CdCrF6 in R-3 by r²SCAN+rVV10 => volume per atom 12.7 Å³ per atom; vs measured: volume = 13.42 Å³/atom (diffraction)
CoCr8 in I4/mmm, +3% biaxial strain in the (001) plane by GGA-PBEsol => total magnetic moment per atom 0.27 μB per atom
As4SSc5 in I4/mmm by r²SCAN => theoretical density 4.628 g/cc, mean NN distance 2.691 Å, cell length a 3.839 Å, unit cell dimension c 27.10 Å, mean distance between the arsenic site and the 6 closest atoms 2.715 Å
Ni6Se7Te in Cm by r²SCAN+rVV10 => volume per atom 17.7 Å³ per atom